Crystal	Space group	System	Method	Mean atomic volume [A^3/atom]	experimental value
tetragonal O5SnW	I4mm	under 6 GPa pressure	PET-MAD-S 1.6 (machine-learned potential)	17	-
trigonal ordered Mg0.5Zn0.5O	P3m1	-	vdW-DF-cx	12	-
orthorhombic HfN5Nb2TaZr	Imm2	-	SevenNet-l3i5 (machine-learned potential)	11	-
hexagonal STi	P63/mmc	-	PET-OMat-S (machine-learned potential)	15	volume = 15.18 Å³/atom (diffraction)
tetragonal Ge2HfO8Zr	P-4m2	-	MACE-MPA-0 (machine-learned potential)	11	-
C15 Zn2Zr	-	under 2.5 GPa pressure	PBEsol	16	Zn2Zr (Fd-3m) at ambient pressure: volume = 16.86 Å³/atom (diffraction)
monoclinic BInN4Sc2	P2/m	-	PBEsol	13	-
Ca2Zn2S3Se	P3m1	-	LDA	24	-
tetragonal GeO2	I-4m2	-	PBE	18	GeO2 (P42/mnm): volume = 9.22 Å³/atom (diffraction)
Hf3Zr3CN5	Cm	+3% uniaxial strain along [100]	TPSS	12	-
monoclinic ordered Ge0.75Si0.25	Cm	-1.5% isotropic strain within the (001) plane	PET-MAD-S 1.6 (machine-learned potential)	22	-
orthorhombic ordered Ta0.5Nb0.5Bi	Imm2	-	PBEsol	22	-
rhombohedral ordered Ga0.75Al0.25P	R3m	-	PET-MAD-S 1.6 (machine-learned potential)	20	-
Ga3AlO6	R3	-3% biaxial strain in the (0001) plane	GFN1-xTB (tight binding)	10	-
zinc-blende GaSb	-	-	PBE	30	-
monoclinic ordered Hf0.5Zr0.5N	C2/m	-	CHGNet 0.3.0 (machine-learned potential)	12	-
Tl2TeCl6	Fm-3m	at 1 GPa	r2SCAN	28	Tl2TeCl6 (Fm-3m) at ambient pressure: volume = 28.68 Å³/atom (diffraction)
ZrAgTeSe	R3m	-	PBEsol	23	-
monoclinic Ag3Cu3In2	Pm	-	PBE	17	-
CdCl2	R-3m	-	r2SCAN+D3(BJ)	25	volume = 24.94 Å³/atom (diffraction)
rhombohedral Li2O6TiW	R3	-	PBE	11	-
trigonal GaN2Y	P3m1	-	PBE	15	-
hexagonal Cl2P2SbV	P-6m2	-	PBE+D3(BJ)	22	-
Cd2V2O7	C2/m	-1.2% biaxial strain in the (001) plane	r2SCAN	14	unstrained Cd2V2O7 (P-1): volume = 12.79 Å³/atom (296 K, diffraction)